Simulation summary

ZnTaN2 [P-6m2]
functional: r2SCAN
N(E) within ~0.2 eV of EF: 0.454 states/eV per atom
mean Fermi velocity ⟨vF⟩: 3.407 10⁵ m/s

Ca₅ZnO₆ [P6̄m2], -1.5% biaxial strain parallel to (0001)
functional: HSE06@PBE
computed minimum direct band gap: 4.025 eV

h-BN
functional: PBE0@PBE
remark: doubtful: the step to a band edge, which was taken from another method's bands, may not hold here
computed minimum direct band gap: 5.561 eV
measured: BN (hexagonal layered, P63/mmc): smallest direct gap = 6.36 eV (film, 300 K, photocurrent excitation spectroscopy)

AgGaO₂ [P3m1]
functional: PBE
lattice parameter along the a axis: 3.202 Å
lattice parameter c: 6.289 Å
crystallographic density Dx: 6.231 g/cc
⟨dNN⟩: 1.960 Å

ReC₂ [P6₃/mmc]
functional: LDA
N(E) within ~0.2 eV of EF: 0.392 states/eV per atom

MgCuO₂ [P6̄m2]
functional: PET-OMat-S (machine-learned potential)
frequency of the lowest Γ-point optical mode (negative values denote imaginary frequencies): 183.1 1/cm

ZnSiN₂ [R3m]
functional: r2SCAN
directionally averaged hole effective mass (harmonic mean): 0.684 mₑ
G_VRH: 100.1 GPa
modulus of elasticity (Hill average): 255.2 GPa
elastic stiffness constant C11: 353.6 GPa
elastic stiffness constant C12: 122.0 GPa

Al₂S₃ [R3̄c]
functional: AM05
computed Eg: 2.43 eV
measured: Al2S3 (wurtzite): band gap = 4.1 eV (298 K)

InBi [Pmmn]
functional: LDA
remark: doubtful
total energy with respect to the F4̄3m structure: -52.25 meV/atom

RuMo₇ [P2/m]
functional: PBEsol+SOC
N(E) within ~0.2 eV of EF: 0.907 states/eV per atom

Ti₃MoCN [Imm2]
functional: PBE
atomic volume: 13.0 Å³/atom

L12 NbRu3 [Pm-3m]
functional: PBE
atomic volume: 14.8 Å³/atom

Li4Au2GePb [R3m]
functional: PET-OMAD-S (machine-learned potential)
G_VRH: 20.98 GPa
modulus of elasticity (Hill average): 56.36 GPa
elastic stiffness constant C11: 109.4 GPa
elastic stiffness constant C12: 38.54 GPa
elastic stiffness constant C13: 33.66 GPa
elastic stiffness constant C33: 108.2 GPa

rock-salt HfC [Fm3̄m]
functional: PBE
N(E) within ~0.2 eV of EF: 0.137 states/eV per atom
G_VRH: 188.8 GPa
modulus of elasticity (Hill average): 448.9 GPa
elastic stiffness constant C11: 511.9 GPa
elastic stiffness constant C12: 104.5 GPa
elastic stiffness constant C44: 179.5 GPa
measured: shear modulus = 195 GPa (B1 NaCl, 298 K), Young's modulus = 424.4 GPa (298 K, density 11.94 g/cm3), C11 = 500 GPa (B1 NaCl, 298 K), C12 = 114 GPa (B1 NaCl, 298 K), C44 = 180 GPa

defect chalcopyrite ZnGa2S4 [I-4]
functional: r2SCAN
atomic volume: 20.9 Å³/atom

Zn₃STe₂ [Cm], -1.5% biaxial strain parallel to (010)
functional: Stillinger-Weber (force field)
strain energy Es: 4.998 meV/atom
direction-averaged in-plane stress σip (positive for tension): -2.138 GPa